ordered BaHf0.5Zr0.5O3 (space group P4/mmm, no. 123) | PBEsol | V/N 14.5 A^3/atom
Co2Cu (space group I4/mcm) | EAM (force field) | V/N 12.1 A^3/atom
AlNO4 (space group I-4, no. 82) | PBEsol | V/N 10.9 A^3/atom
Pb3Sb (space group Pm, no. 6) | PET-OMAD-S (machine-learned potential) | V/N 29.3 A^3/atom
NbO6Pb2Zr (space group Fm-3m, no. 225) | MACE-MPA-0 (machine-learned potential) | V/N 14.3 A^3/atom
Cd2SSe (space group P3m1) | PBE+D4 | V/N 26.9 A^3/atom
Dy2V3Ir (space group P63/mmc) | PBE | V/N 18.2 A^3/atom
AuCoMoTi (space group P4mm, no. 99), biaxially strained by +0.8% in the (001) plane | PET-OMAD-S (machine-learned potential) | V/N 14.5 A^3/atom
SSeSn (space group C2/m, no. 12) | PBE+D3(BJ) | V/N 24.1 A^3/atom
Zn3HgSe4 (space group Pm), -0.5% biaxial strain in the (010) plane | PBEsol | V/N 23.8 A^3/atom
Al5GaSb6 (space group P31m) | PBE | V/N 30.1 A^3/atom
Ca4HfN4 (space group P-1, no. 2) | PET-OMat-S (machine-learned potential) | V/N 17.1 A^3/atom
ordered Sn0.1Ge0.9 (space group Imm2, no. 44) | PBEsol | V/N 24.0 A^3/atom
rhombohedral BaTiO3 (space group R3m), at 12 GPa | LDA (remark: doubtful) | V/N 11.6 A^3/atom; vs experimental value: BaTiO3 (R3m) at ambient pressure: volume = 12.84 Å³/atom (diffraction)
ordered Ge0.625Si0.375 (space group P3m1, no. 156) | r²SCAN | V/N 21.7 A^3/atom
ordered Na0.5Li0.5C (space group C2, no. 5) | PBE | V/N 15.7 A^3/atom